Computed values

Ga5Al3TeSe7 (P3m1) by rVV10 → G_H 17.05 GPa, VRH-averaged elastic modulus E 43.13 GPa, C11 84.23 GPa, C12 23.49 GPa
hexagonal LiO, Be replacing Li (site 2 of 2), 1 in 16 by HSE06 → calculated energy separation between the highest filled and lowest empty states 2.466 eV, net magnetic moment of the simulation cell (spin only) 1 μ_B, highest spin magnetic moment among all atomic sites 0.420 μ_B
CuZnAs (copper zinc arsenide) (Cmc2_1), S replacing As, 1 in 8 by r2SCAN → mean density of states in a window of roughly ±0.4 eV centred on E_F 0.161 states/eV per atom
Y4CTe2 (C2/m), (001) surface, 14.6 Å film by PBEsol → work function Φ 2.90 eV
Ti-Co-Ir-Pt compound Ti2Co3IrPt2 (C2/m) by PBEsol → average volume per atom 13.0 Å3/atom
Y6In5Ga (Cmmm), (010) surface, 15.6 Å film by r2SCAN+D3(BJ)-ATM+SOC (remark: doubtful: it includes the strain energy of another functional's geometry) → surface energy σ 1.07 J/m^2
La-Ir-Ni compound La6IrNi (P-1) by PBEsol → average volume per atom 32.8 Å3/atom
In5Al3As2Sb6 (Pm) by r2SCAN → lattice parameter a 8.965 Å, b lattice parameter 4.451 Å, cell length c 12.48 Å
Sm-Rh compound SmRh (Pm-3m) by PBEsol → lattice parameter a 3.417 Å [experiment: a = 3.466 Å (diffraction)]
BaIn2O4 (barium indium oxide) (I4_1/amd), N replacing O, 1 in 16 by HSE06 → calculated largest E_g near the Fermi energy 2.344 eV, calculated energy separation between the highest filled and lowest empty states 2.344 eV, net magnetic moment of the simulation cell (spin only) 1 μ_B, highest spin magnetic moment among all atomic sites 0.584 μ_B [experiment: undoped BaIn2O4 (monoclinic, P21/c): band gap = 2.8 eV (powder, diffuse reflectance)]
MgSc5Se6 (magnesium scandium selenide) (C2/m) by r2SCAN → enthalpy of formation -1.73 eV atom⁻¹
Ag-Al compound Ag7Al (P-1), neutral interstitial H atom, 24-atom cell by r2SCAN → mean density of states in a window of roughly ±0.4 eV centred on E_F 0.246 states/eV per atom
In8P6AsSb (Pm), neutral In interstitial, 32-atom cell, from the pure elements by HSE06 (remark: doubtful: it includes the strain energy of another functional's geometry) → defect formation enthalpy ΔH_f 3.49 eV
Ca4Ir (Pm-3m) by r2SCAN → lattice parameter a 5.596 Å
NaAcPb2S4 (sodium actinium lead sulfide) (I4/mmm) by r2SCAN → directionally averaged hole effective mass (harmonic mean) 0.170 mₑ
Y2CI2 (R-3m), 2D sheet, 1 layer by rVV10 → ionization potential 5.23 eV